PBEsol run on Ir2Si (P63/mmc), at 20 GPa finished: mean atomic volume = 12.8 Å^3/atom
SevenNet-l3i5 (machine-learned potential) run on MoTe₈Zr (P422, #89) finished: mean atomic volume = 31.0 Å^3/atom
PBEsol run on N₄Nb₂TaTi (P4/mmm, #123), at p = 4.5 GPa finished: mean atomic volume = 10.1 Å^3/atom
PBE run on B₄CoFeMo₄ (P4/m, #83) finished: mean atomic volume = 10.4 Å^3/atom
PBE+D3(BJ) run on ordered HfS₀.₅Se₁.₅ (P3m1, #156) finished: mean atomic volume = 23.5 Å^3/atom
r²SCAN run on tin diselenide (SnSe₂) (Fd3̄m, #227) finished: mean atomic volume = 27.2 Å^3/atom; vs lab value: SnSe2 (P-3m1): volume = 25.74 Å³/atom (diffraction)
PBEsol run on zirconium silicon selenide (ZrSiSe) (P4/nmm, #129) finished: mean atomic volume = 18.0 Å^3/atom; vs lab value: volume = 18.30 Å³/atom (diffraction)
r²SCAN run on nickel (Ni) finished: mean atomic volume = 10.5 Å^3/atom; vs lab value: volume = 10.94 Å³/atom (293 K, diffraction)
GFN1-xTB (tight binding) run on ordered Sn₀.₂Ge₀.₈ (I4̄m2, #119) finished: mean atomic volume = 25.8 Å^3/atom
MACE-MPA-0 (machine-learned potential) run on disilicon dinitride oxide (Si₂N₂O) (Cmc2₁, #36), (001) biaxial strain, ε = -3% finished: mean atomic volume = 11.5 Å^3/atom; vs lab value: unstrained Si2N2O (Cmc21): volume = 11.70 Å³/atom (diffraction)
SevenNet-0 (machine-learned potential) run on ordered Si₀.₅Ge₀.₂₅Sn₀.₂₅ (Cm, #8), (001) biaxial strain, ε = +0.5% finished: mean atomic volume = 24.8 Å^3/atom
PBEsol run on In3As2Sb (I-4m2) finished: mean atomic volume = 30.3 Å^3/atom
PBE run on Hg₂Pb₂SSe₃ (Pm, #6) finished: mean atomic volume = 30.1 Å^3/atom
PBE run on NaLiTe2 (P63/mmc), +0.75% biaxial strain in the (0001) plane finished: mean atomic volume = 29.2 Å^3/atom
PET-OMat-S (machine-learned potential) run on Al₂GaInP₄ (Cm, #8) finished: mean atomic volume = 22.1 Å^3/atom
PET-OMat-S (machine-learned potential) run on N₇Sc₆Y (R3̄m, #166), (0001) biaxial strain, ε = -0.5% finished: mean atomic volume = 11.9 Å^3/atom
rev-vdW-DF2 run on GaGe₂SbTe₅ (P3m1, #156) finished: mean atomic volume = 28.3 Å^3/atom
RPBE run on Ni2HfMnO6 (R3) (remark: not the ground state; doubtful) finished: mean atomic volume = 10.8 Å^3/atom
PET-OMat-S (machine-learned potential) run on CeNiSn (P6₃/mmc, #194) finished: mean atomic volume = 22.1 Å^3/atom; vs lab value: CeNiSn (Pnma): volume = 21.77 Å³/atom (diffraction)
vdW-DF-cx run on alpha-mercuric iodide (P4₂/nmc, #137), (001) biaxial strain, ε = +1.2% (remark: doubtful: it relaxed to a cell whose proportions differ from the given one's by over 8%) finished: mean atomic volume = 37.5 Å^3/atom; vs lab value: unstrained HgI2 (P42/nmc): volume = 39.46 Å³/atom (diffraction)
rev-vdW-DF2 run on aluminum nitride (AlN) (P6₃/mmc, #194), at p = 1.5 GPa finished: mean atomic volume = 14.6 Å^3/atom; vs lab value: AlN (P63mc) at ambient pressure: volume = 10.43 Å³/atom (diffraction)
MACE-MPA-0 (machine-learned potential) run on TiFe (Pm-3m) finished: mean atomic volume = 12.9 Å^3/atom; vs lab value: volume = 13.18 Å³/atom (diffraction)
LDA run on BLiTe₂ (P3m1, #156) finished: mean atomic volume = 22.1 Å^3/atom
PBEsol run on CoIn₂Ni (P4/mmm, #123) finished: mean atomic volume = 14.8 Å^3/atom